Computed values

Task: estimate the rigid-ion Morse (force field) result for cubic Ba2ZrSnO6 (Fm-3m).
Answer: longitudinal speed of sound in a polycrystal 6.625 km/s, transverse speed of sound in a polycrystal 3.792 km/s and elastic Debye temperature 515.6 K

Task: estimate the PET-OMat-S (machine-learned potential) result for NbW (Cmmm) (+1.5% uniaxial strain along [010], other dimensions held) (remark: without LO-TO splitting).
Answer: top optical phonon 211 cm-1

Task: estimate the PBE result for SnP3 (R-3m) (at 8 GPa).
Answer: lowest optical phonon at the zone centre (negative if imaginary) 62.84 cm⁻¹

Q: What does PBE+D3(BJ) give for trigonal Hf3Ta2Se8Te2 (P3m1)?
A: The volume is 23.6 Å³/atom.

Task: estimate the LDA result for WNb2 (P-3m1) (+1% biaxial strain in the (0001) plane, other dimensions held).
Answer: density of states within about 0.2 eV of the Fermi level 0.970 states/eV per atom

Task: estimate the MS2 result for Mo6AgS8 (R-3) (remark: doubtful).
Answer: density of states within about 0.4 eV of the Fermi level 0.515 states/eV per atom

Task: estimate the PBE+D3(BJ) result for Te-I (+2.4% uniaxial strain along [0001]).
Answer: volume 32.1 Å³/atom
Experimentally, unstrained Te (P3121) has a volume of 34.00 Å³/atom (diffraction).

Task: estimate the PBEsol result for trigonal Sr3ZrTi2O9 (P-3m1) (-0.75% biaxial strain in the (11-20) plane).
Answer: volume 12.4 Å³/atom

Task: estimate the PBE result for rock-salt AgCl (+1.6% biaxial strain in the (111) plane) (remark: doubtful).
Answer: hole mass (harmonic mean over directions) 0.726 m_e

Task: estimate the HSE06 result for monoclinic SnSi3O8 (C2) (at 10 GPa).
Answer: theoretical smallest direct gap 5.027 eV

Q: What does PBEsol give for a two-dimensional crystal of IrMoO4?
A: The density of states within about 0.2 eV of the Fermi level is 0.428 states/eV per atom.

Q: What does r²SCAN give for WMo3N4 (P63mc) (-1% biaxial strain in the (0001) plane)?
A: The lattice constant a is 5.670 Å, the lattice constant c is 5.701 Å, the density is 11.04 g/cm³, the mean distance to the nearest neighbour is 2.137 Å, the shortest distance from Mo to its first shell of neighbours is 2.162 Å and the longest distance from Mo to its first shell of neighbours is 2.203 Å.

Task: estimate the LDA result for BaFBr (F-43m) (at 4 GPa).
Answer: volume 26.2 Å³/atom
When BaFBr (P4/nmm) at ambient pressure is measured, the volume is 25.20 Å³/atom (diffraction).

Q: What does PBEsol0 give for monoclinic In2ScAlN4 (Cm) (+2% uniaxial strain along [100])?
A: The theoretical band gap is 2.94 eV.

Q: What does LDA (VWN) give for L12 MnNi3 (+2% uniaxial strain along [111])?
A: The net moment is 1.11 μB/atom.
As measured, unstrained MnNi3 (Cu3Au type, Pm-3m) has a saturation moment per atom of 1.1 μB (0 K, ordered state).

Q: What does PBE give for Cu3Sn (Pmmn)?
A: The volume is 14.6 Å³/atom.
Experimentally, it has a volume of 14.05 Å³/atom (diffraction).

Task: estimate the rSCAN result for cubic Cd4Se3S (Pm-3m) (+2% biaxial strain in the (001) plane) (remark: doubtful).
Answer: density of states within about 0.2 eV of the Fermi level 0.044 states/eV per atom

Q: What does PBEsol give for Y2Zn17 (R-3m) (-1.2% uniaxial strain along [0001])?
A: The density of states within about 0.4 eV of the Fermi level is 0.229 states/eV per atom, the energy relative to the unstrained cell is 1.402 meV/atom and the uniaxial stress, positive in tension is -2.263 GPa.

Q: What does rev-vdW-DF2 give for 2H-CrSe2 (+1% biaxial strain in the (0001) plane)?
A: The volume is 19.1 Å³/atom.

Task: estimate the PBEsol result for trigonal InGaAs2 (P3m1) (-0.75% biaxial strain in the (11-20) plane).
Answer: lowest optical phonon at the zone centre (negative if imaginary) 41.93 cm⁻¹

Task: estimate the HSE06@PBE result for β-Si3N4.
Answer: theoretical smallest direct gap 5.952 eV
Experimentally, Si3N4 (γ, spinel, Fd-3m) has a band gap of 5.05 eV.

Q: What does Stillinger-Weber (force field) give for Si-XII (-0.5% uniaxial strain along [0001])?
A: The energy relative to the unstrained cell is 0.099 meV/atom and the uniaxial stress, positive in tension is -0.369 GPa.

Task: estimate the r2SCAN0 result for rhombohedral BaZnF4 (R-3m).
Answer: theoretical smallest direct gap 7.766 eV

Q: What does BLYP+D3(BJ) give for ferroelectric NaNO2 (-0.8% uniaxial strain along [001])?
A: The energy relative to the unstrained cell is 0.202 meV/atom and the uniaxial stress, positive in tension is -0.652 GPa.